Simulation summary

Compound  Space group  System  Theory  Remark  Result  measured
LiBeSb  P63mc  -  diffusion Monte Carlo on cohesion (with LDA's fixed nodes, against r²SCAN)  -  correction by diffusion Monte Carlo to the cohesive energy -0.13 eV per atom  -
Lu₂Ir₃Ge  P6₃/mmc, no. 194  -  DFT (r2SCAN)  -  net moment 0.00 μB/atom  -
BaCu₂ZrS₄  Pc, no. 7  -  DFT (r2SCAN)  -  volume 21.0 Å³/atom  -
MgAl₂S₄  I4̄, no. 82  -  DFT (PBE)  -  volume 22.6 Å³/atom  MgAl2S4 (Pnma): volume 19.10 Å³/atom (diffraction)
Rb2MnF6  Fm-3m  -  r²SCAN+U+rVV10  the magnetic order is undecided  net moment 0.33 μB/atom  -
Na₂CuMnCl₆  P2₁/c, no. 14  -  r²SCAN+rVV10  -  energy above competing phases 13 meV/atom  -
hexagonal BiPO4  P3121  -  DFT (PBE)  -  density 5.32 g/cm³; energy above competing phases -79 meV/atom; cohesive energy 5.00 eV/atom  density 5.534 g/cm³ (ximengite, X-ray)
Mn₄Ni₄PtSn  R3̄m, no. 166  -  DFT (r2SCAN)  -  net moment 0.00 μB/atom  -
Co₂PtS₃  P4̄m2, no. 115  transition: Néel  PBE+U linear response, Monte Carlo  -  Néel temperature by linear response 190 K  -
TlAl₃Se₅  R3m, no. 160  -  HSEsol  -  volume 25.7 Å³/atom  -
KAl(SO₄)₂  P3̄, no. 147  -  r²SCAN+rVV10  -  density 2.89 g/cm³; energy above competing phases -35 meV/atom; cohesive energy 4.91 eV/atom  KAl(SO4)2 (anhydrous alum, trigonal P321): density 2.796 g/cm³
LiSi₂BN₄  Pc, no. 7  -  DFT (r2SCAN)  -  density 3.23 g/cm³; cohesive energy 5.69 eV/atom  -